DFT results

| Formula | Space group | System | Method | Remark | Result | measured |
|---|---|---|---|---|---|---|
| Hg4MgTe5 | Cm, #8 | Sb atom occupying a Te lattice site (site 5 of 5), substituted fraction x = 1/15 | hybrid DFT (HSE06) | - | calculated largest spacing between adjacent energy levels near the Fermi level 0.444 eV; calculated HOMO-LUMO gap 0.000 eV | - |
| AgMoPt2 | P4/mmm, #123 | neutral antisite Ag on the Mo sublattice, cell size N_atoms = 32 | DFT (r2SCAN) | - | avg. 1NN radial relaxation around the defect (+ outward, − inward) 0.033 Å; max. displacement of host atoms 0.060 Å | - |
| SbScSe2Te | Cm, #8 | two-dimensional structure, 1L nanosheet | r²SCAN+rVV10 | - | calculated minimum vertical band gap 0.954 eV | - |
| ScNiP | Pnma | (010) surface, 7.4 Å film | DFT (PBEsol) | - | work function φ 3.93 eV | - |
| AlAsIn5P5 | R3, #146 | - | DFT (PBEsol) | - | harmonic average of the effective mass of holes over crystal directions 0.179 m_0; mixing enthalpy with respect to R3 In5AlAs6 and R3 In5AlP6 2.915 meV atom⁻¹ | - |
| Fe2Sb3 | R-3c | - | HISS | - | total magnetic moment per atom 0.74 μB per atom | - |
| AlCV2 | - | (11-20) slab, thickness ≈ 7 Å, indices referred to the ordered cell, Sn substituted for the outermost Al | hybrid DFT (HSE06) | - | calculated band gap 0.00 eV | - |
| O5Ta2 | C2/m, #12 | - | OFR2 | doubtful: it relaxed to a cell whose proportions differ from the given one's by over 8% | atomic volume 17.3 Å^3/atom | O5Ta2 (Pmmm): volume = 12.73 Å³/atom (diffraction) |
| kotulskite (PdTe) | P6_3/mmc, #194 | (10-10)-oriented surface, 10.8 Å thick | DFT (r2SCAN) | - | average nearest-neighbor distance ⟨d_NN⟩ 2.759 Å; film thickness (nucleus to nucleus) 9.418 Å; minimum interatomic distance 2.740 Å | - |
| Hf4VN4 | I4/m | - | r²SCAN-L | doubtful: it includes the strain energy of another functional's geometry | heat of formation -1.59 eV/atom | - |
| I5K2Li3 | C2/m, #12 | neutral vacancy on the K sublattice, 30-atom simulation cell, with respect to the elemental phases | SOGGA | doubtful: it includes the strain energy of another functional's geometry | E_form 3.97 eV | - |
| K3ReH6 | Fm-3m | Rb substituting for K (6-fold site), 1 in 12 | DFT (PBEsol) | - | substitutional energy 0.24 eV | - |
| HfO2 | Pbcn | N substituting for O, 1 in 16 | r²SCAN+D3(BJ)-ATM | - | total spin magnetic moment of the cell 1 Bohr magnetons; maximum local spin moment 0.691 Bohr magnetons | - |
| As4Ga4HgS (11-20) surface | R3m, #160 | 4.0 Å thick | DFT (PBEsol) | doubtful: the cells may differ in a second way, such as a distortion that only some of them made, so their differences needn't come from the stated change | calculated band gap 1.52 eV | - |
| Ba3Hf2Se8Sr | Pm, #6 | - | hybrid DFT (HSE06) | doubtful: the cell and its end members may not have kept one structure | mixing enthalpy with respect to P21/m Ba2HfSe4 and P21/m Sr2HfSe4 -0.392 meV atom⁻¹ | - |
| orthorhombic CaGeO3 perovskite (1 0 0) surface | - | 5.3 Å thick | DFT (r2SCAN) | - | EA 2.42 eV | - |
| AgPt9V2 | P4/mmm, #123 | - | DFT (r2SCAN) | - | lattice constant a 3.908 Å; unit-cell parameter c 11.81 Å | - |
| C3NNb2Ti2 | R-3m, #166 | Hf atom occupying a Ti lattice site, substituted fraction x = 1/8 | DFT (PBEsol) | - | D(E) averaged from about 0.4 eV below to about 0.4 eV above E_F 0.341 states/eV per atom | - |
| BeSeTe3Zn3 (0 1 0) surface | Cm, #8 | 4.1 Å thick | DFT (r2SCAN) | - | ionization energy 6.01 eV | - |
| Rh2W (0 1 0) surface | Pnma, #62 | 6.5 Å thick | DFT (PBEsol) | - | D(E) averaged from about 0.2 eV below to about 0.2 eV above E_F 1.037 states/eV per atom | - |
| Pt4S3Se5 | Pm | sheet, 1 layer | r²SCAN-L | doubtful | EA 4.28 eV | - |
| Mo6VW5 | Immm, #71 | Nb atom occupying a Mo lattice site (next to 2 V and 6 W), substituted fraction x = 1/12 | DFT (PBEsol) | doubtful: it relaxed to a cell whose proportions differ from the given one's by over 8% | substitutional energy -0.07 eV | - |
| Cs3Gd4RbSe8 | R-3m, #166 | - | hybrid DFT (HSE06) | - | calculated band gap 2.36 eV | - |
| Te4TiZr | P2/m, #10 | - | HSE06+D3(BJ) | - | D(E) averaged from about 0.4 eV below to about 0.4 eV above E_F 0.239 states/eV per atom | - |